Computed values

lithium sulphide [#62], -1% biaxial strain in the (100) plane by PBEsol → minimum optical phonon frequency ω_min at the Γ point (imaginary modes negative) 97.45 1/cm, mean clamped-ion dielectric constant 4.588, long-wavelength refractive index n∞ averaged over polarisation directions 2.142
HfScIn [#129] by HSE06 (remark: without LO-TO splitting) → maximum zone-center phonon frequency (no LO-TO splitting) 202 1/cm
V₂PdC [#160] by MS2 (remark: doubtful: it includes the strain energy of another functional's geometry) → formation energy from the elements -0.42 eV/atom
SnNi₃Ge₂ [#191] by PET-OMat-S (machine-learned potential) → modulus of rigidity (Hill average) 68.34 GPa, VRH-averaged elastic modulus E 174.2 GPa, c11 230.5 GPa, c12 110.1 GPa, c13 55.70 GPa, c33 256.2 GPa
Hg₂Al₃GaSe₄ [#8] by PBEsol → mean clamped-ion dielectric constant 7.678, long-wavelength refractive index n∞ averaged over polarisation directions 2.771
Sc₂MgSe₄ [#160] by r2SCAN+D3(BJ)-ATM → average volume per atom 25.9 Å^3/atom
Ba₃Sr₃P₃ICl₂ [#8], -3.6% biaxial strain in the (001) plane, other dimensions held by HSE06 → mean nearest-neighbor separation 3.041 Å, d_min(Cl–first shell) 3.232 Å, maximum first-shell bond length around chlorine 3.445 Å
Heusler ZrPd2Al [Fm-3m] by MACE-MPA-0 (machine-learned potential) (remark: without LO-TO splitting) → maximum zone-center phonon frequency (no LO-TO splitting) 219 1/cm
TiAg5 [P4/mmm], on the lattice of ZrAg5 by PBEsol → product of resistivity and electron mean free path, averaged over directions 10.93 10⁻¹⁶ Ω m², ρλ perpendicular to the c-axis 9.739 10⁻¹⁶ Ω m², out-of-plane (c-axis) ρλ product 14.48 10⁻¹⁶ Ω m²
K₂GeCl₆ [#87] by G0W0+BSE → Eb (lowest direct exciton) 1.367 eV, index of refraction at 589 nm (excitons included) 1.756
BeCu₂SiSe₄ [#121] by WC → calculated energy band gap 0.60 eV
Fe5Al2 [R-3m] by PBEsol+SOC → density of electronic states g(E) within roughly 0.2 eV on either side of the Fermi level 0.686 states/eV per atom, highest spin moment of any atom 2.312 Bohr magnetons, magnitude of the largest atomic orbital magnetic moment 0.059 Bohr magnetons
rutile-type iridium dioxide, +1% uniaxial strain along [100] by r2SCAN → average volume per atom 10.6 Å^3/atom; vs measured: unstrained IrO2 (P42/mnm): volume = 10.68 Å³/atom (diffraction)
CuTl₃P₂Te₂ [#115], on the lattice of CuIn3P2Te2 by HSE06 (remark: doubtful: the k-points may have missed a band edge, or a crossing of bands) → calculated smallest direct gap 0.151 eV
ordered SrSe₀.₈Te₀.₂ [#71] by HSE06 → calculated smallest direct gap 2.971 eV
B₂PAs [#115], +4.5% shear strain between [100] and [001] by PBEsol → E(ε) − E(0) 13.16 meV per atom, σ_shear 7.453 GPa
GeSi2C2Sn [I-4m2] by r2SCAN → average volume per atom 15.4 Å^3/atom
WSi₂C₃ [#44] by vdW-DF2 → density of electronic states g(E) within roughly 0.2 eV on either side of the Fermi level 0.487 states/eV per atom
Sc₄As₃Se [#65], on the lattice of Sc4As3S by PBEsol → density of electronic states g(E) within roughly 0.2 eV on either side of the Fermi level 0.230 states/eV per atom
Ra2ZnSeO6 [Fm-3m] by PBEsol → formation energy from the elements -1.72 eV/atom
AlBN2 [P-4m2] by HSE06+BSE → index of refraction at 589 nm (excitons included) 2.134
TiPtS₂Se₂ [#164], at 6 GPa by rVV10 (remark: without LO-TO splitting) → maximum zone-center phonon frequency (no LO-TO splitting) 341 1/cm
Al4PAs2Sb [Pmm2] by HSE06 → calculated energy band gap 1.38 eV
CuAgGaAlO₄ [#82] by SevenNet-0 (machine-learned potential) → formation energy from the elements -1.53 eV/atom
Al₂ZrO₅ [#63], +0.5% biaxial strain in the (001) plane by OFR2 → calculated smallest direct gap 4.971 eV
ZrTa₃Si₄Te₄ [#107], +2.4% biaxial strain in the (001) plane by rVV10 → minimum optical phonon frequency ω_min at the Γ point (imaginary modes negative) 65.36 1/cm
YTiIrZn [#216] by r2SCAN → average volume per atom 18.0 Å^3/atom
CsRbLi₂Zn₂O₄ [#21], -1% uniaxial strain along [001] by PBEsol → average volume per atom 14.3 Å^3/atom
lead(IV) oxide [#58], at 4.5 GPa by r2SCAN (remark: without LO-TO splitting) → maximum zone-center phonon frequency (no LO-TO splitting) 670 1/cm; vs measured: PbO2 (P42/mnm) at ambient pressure: highest zone-centre phonon = 653 cm⁻¹ (Raman)
Sn₂Si₃Se₆ [#5] by r2SCAN → formation energy from the elements -0.14 eV/atom
Be₃CdSeTe₃ [#160] by GFN1-xTB (tight binding) → incompressibility 70 GPa
Ge5C [P21], +1.5% uniaxial strain along [010] by HSE06 (remark: doubtful) → E(ε) − E(0) 0.605 meV per atom